## trigonal Mg3S6Te2Zn5 (space group P3m1)
HISS+SOC results
calculated smallest direct gap: 1.446 eV
hole mass (harmonic mean over directions): 0.296 m_e

## tetragonal CoPtSi2Sr2 (space group P-4m2), -1.6% biaxial strain in the (001) plane
r2SCAN meta-GGA results
strain normal to the (001) plane: 2.133 %

## orthorhombic As3Fe5Sb (space group Imm2), +2.25% shear strain between [001] and [100]
r2SCAN meta-GGA results
net magnetic moment: 1.46 μB/atom

## orthorhombic CdGa3 (space group Cmmm), +1% uniaxial strain along [010]
r2SCAN meta-GGA results
longest distance from Ga to its first shell of neighbours: 3.124 Å
mean transverse strain: -0.431 %

## β-oxygen
HSE06+D3 results
remark: doubtful: two programs disagree under rVV10
lattice constant a: 3.424 Å
lattice constant c: 11.26 Å
mean distance to the nearest neighbour: 1.210 Å
shortest distance from O to its first shell of neighbours: 1.210 Å
longest distance from O to its first shell of neighbours: 1.210 Å
experiment: a = 3.307, c = 11.256 Å (β, 38 K)

## monoclinic Ba2OPSbZn2 (space group Cm), on the lattice of Ba2Zn2PAsO
DFT (PBEsol) results
calculated band gap: 0.23 eV

## Sr3LaRuZnO8 (space group Amm2), +0.8% biaxial strain in the (100) plane
DFT (PBEsol) results
net magnetic moment: 0.21 μB/atom

## rhombohedral AgAu2In2Pt (space group R3m)
HSEsol results
density of states within about 0.2 eV of the Fermi level: 0.335 states/eV per atom

## CaGeTe2 (space group P4/mmm)
vdW-DF-cx results
remark: doubtful: the differences between the cells may be largely numerical noise or rounding
bulk modulus: 46 GPa

## TaMn2S6 (space group C2/m), spins ferromagnetic
vdW-DF-cx results
calculated band gap: 0.00 eV

## tetragonal ScSiSm (space group I4/mmm), -2.4% biaxial strain in the (100) plane
DFT (PBEsol) results
lattice constant c: 15.30 Å
density: 5.414 g/cm³
mean distance to the nearest neighbour: 2.893 Å
shortest distance from Sm to its first shell of neighbours: 3.066 Å
longest distance from Sm to its first shell of neighbours: 3.728 Å
strain normal to the (100) plane: 2.054 %
experiment: unstrained ScSiSm (I4/mmm): a = 4.255, c = 15.56 Å (diffraction)

## Ti2Br5F (space group Amm2)
r2SCAN meta-GGA results
calculated band gap: 0.51 eV

## orthorhombic AgTe2Zn (space group Aem2)
r2SCAN meta-GGA results
density of states within about 0.4 eV of the Fermi level: 0.554 states/eV per atom

## CsOsF6 (space group R-3m), +0.5% uniaxial strain along [1-100]
TPSS results
net magnetic moment: 0.38 μB/atom

## C10H12N4O5S (space group P1)
DFT-LDA results
remark: doubtful
mean electron effective mass: 6.67 m_e

## triclinic C4H6N4O3Se2 (space group P-1)
rVV10 results
mean electron effective mass: 2.53 m_e

## trigonal N2SeTi2 (space group P-3m1)
HSE06 hybrid DFT results
calculated band gap: 0.00 eV

## orthorhombic AgLiP2Sr2 (space group Pmm2)
DFT (PBEsol) results
remark: without LO-TO splitting
highest zone-center phonon frequency: 451 cm-1

## 1T-TiTe2 (space group P-3m1)
r2SCAN+D3(BJ) results
density of states within about 0.2 eV of the Fermi level: 0.423 states/eV per atom
mean Fermi velocity: 4.037 10⁵ m/s

## Mg2Zn5S4Se3 (space group R3m)
DFT (PBEsol) results
volume: 21.5 Å³/atom

## trigonal Ga6S3Se2Te (space group P3m1), +0.5% uniaxial strain along [1-100]
r2SCAN+D3(BJ) results
energy relative to the unstrained cell: 0.147 meV/atom
uniaxial stress, positive in tension: 0.502 GPa

## triclinic As2Se4SnTe (space group P1)
DFT (PBEsol) results
volume: 29.7 Å³/atom

## rhombohedral cadmium metastannate (CdSnO3) (space group R32), R3 order with 75% unlike pairs
HSE06 hybrid DFT results
remark: doubtful: it includes the strain energy of another functional's geometry
energy relative to the R-3 order with 25% unlike pairs: 47.12 meV/atom

## rhombohedral rubidium dibromoiodide (RbIBr2) (space group R-3m), +2.4% uniaxial strain along [0001], other dimensions held
r2SCANh+SOC results
calculated smallest direct gap: 2.849 eV